DFT results

wurtzite GaN co-doped with Ca (25% of cation sites) and Zr (25% of cation sites), σ = 0, single SQS configuration, Ga$_{24}$Ca$_{12}$Zr$_{12}$N$_{48}$ / r2SCAN+rVV10 (remark: not checked against measurements) / lattice constant a 3.467 Å / lattice constant c 5.272 Å
wurtzite AlN co-doped with Mg (16.7% of cation sites) and Si (16.7% of cation sites), (0001) film, +3% biaxial strain, one Al$_{32}$Mg$_8$Si$_8$N$_{48}$ SQS / r2SCAN+rVV10 (remark: not checked against measurements) / lattice constant a 3.210 Å / lattice constant c 4.884 Å
Ag$_3$Sb [#59], a < c < b / r2SCAN meta-GGA / lattice constant a 4.870 Å / lattice constant b 6.009 Å / lattice constant c 5.324 Å [experiment: a = 4.85, b = 5.99, c = 5.24 Å (diffraction, on the paper's own axes)]
Ruddlesden-Popper-type Ba$_2$HfO$_4$, epitaxial (001) film at +2% misfit strain, I4/mmm symmetry, axes referred to the undistorted Ruddlesden-Popper cell, a ≤ b / r2SCAN+rVV10 (remark: not checked against measurements; functionals give different space groups) / lattice constant a 4.235 Å / lattice constant b 4.235 Å / lattice constant c 13.262 Å / volume per formula unit 118.94 Å³ / mean bond angle at the anions that join octahedra 180.0 degrees
Sc-substituted AlN in the rocksalt structure (Sc cation-site fraction 33.3%), σ = 0, single SQS configuration, Al$_{32}$Sc$_{16}$N$_{48}$ / DFT-LDA / lattice constant a 4.176 Å
rock salt GaN with Li on 2.08% of the cation sites and Zr on 4.17% of the cation sites, stress-free, one quasi-random Ga45Zr2LiN48 cell / r2SCAN+rVV10 (remark: not checked against measurements) / lattice constant a 4.234 Å
perovskite polymorph of BaSnO$_3$, (110) film at +2% biaxial strain, space group Cmmm, pseudocubic axes a ≤ b / r2SCAN+rVV10 (remark: not checked against measurements) / lattice constant a 4.138 Å / lattice constant b 4.139 Å / lattice constant c 4.203 Å / volume per formula unit 71.96 Å³ / mean bond angle at the anions that join octahedra 180.0 degrees / largest deviation of a cell angle from 90° 1.8 degrees
beryllium-doped ZnO, hexagonal BN-like polymorph with planarity enforced, 25% cation-site doping, σ = 0, single SQS configuration, Zn$_{36}$Be$_{12}$O$_{48}$ / DFT (PBEsol) (remark: not checked against measurements) / lattice constant a 3.212 Å / lattice constant c 4.656 Å
wurtzite ZnO co-doped with Li (4.17% of cation sites) and Ga (4.17% of cation sites), σ = 0, single SQS configuration, Zn$_{44}$Li$_2$Ga$_2$O$_{48}$ / DFT (PBEsol) (remark: not checked against measurements) / lattice constant a 3.224 Å / lattice constant c 5.199 Å
Al-doped ferroelectric orthorhombic HfO$_2$ (Pca2_1) with 12.5% of the cations substituted, the dopants clustered on neighboring sites and charge-compensating vacancies on 3.12% of the O sites, supercell of Hf$_{28}$Al$_4$O$_{62}$, σ$_{ij}$ = 0 for all components / HSE06 hybrid DFT (remark: not checked against measurements) / lattice constant a 5.251 Å / lattice constant b 4.987 Å / lattice constant c 5.043 Å
wurtzite Al0.67Sc0.33N with Hf on 6.25% of the cation sites and compensating vacancies on 2.08% of the cation sites, stress-free, one quasi-random Al28Sc16Hf3N48 cell / HSE06 hybrid DFT (remark: not checked against measurements) / lattice constant a 3.313 Å / lattice constant c 4.947 Å
rock-salt GaN with 12.5% Ge substitution and 4.17% compensating cation vacancies (both per cation site), σ = 0, single SQS configuration, Ga$_{40}$Ge$_6$N$_{48}$ / r2SCAN meta-GGA (remark: not checked against measurements) / lattice constant a 4.220 Å